DFT results

cubic NbBaO₃ by PW91 => volume 14.0 Å³ per atom [measured: volume 13.18 Å³/atom (diffraction)]
SnRbCsCl₆ (No. 216) by DFT (LDA) => volume 27.0 Å³ per atom
PdPtSi₂ (No. 31) by DFT-PBEsol => volume 14.7 Å³ per atom
HfSnSi₂O₈ (No. 65) by DFT-PBE => volume 10.4 Å³ per atom
Bi2O2Se (I4/mmm) by PET-OMAD-S (machine-learned potential) => volume 18.2 Å³ per atom [measured: volume 18.49 Å³/atom (diffraction)]
MgZn3O4 (Pm-3m) by DFT-r2SCAN => volume 9.7 Å³ per atom
MnSb (P63/mmc) by DFT-PBEsol => volume 18.8 Å³ per atom [measured: volume 21.42 Å³/atom (diffraction)]
WTiSi2 (Imm2) by MACE-MPA-0 (machine-learned potential) => volume 14.5 Å³ per atom
ScZn₂CuS₄ (No. 121) by DFT-PBEsol => volume 19.7 Å³ per atom
TiGeO₄ (No. 14) by CHGNet 0.3.0 (machine-learned potential) => volume 10.2 Å³ per atom
ordered Al₀.₁₂₅In₀.₁₂₅Ga₀.₇₅Sb₀.₇₅As₀.₂₅ (No. 44) by PET-MAD-S 1.6 (machine-learned potential) => volume 28.2 Å³ per atom
2H-MoTe2 (P63/mmc) by r2SCAN+rVV10 => volume 25.8 Å³ per atom [measured: volume 24.96 Å³/atom (diffraction)]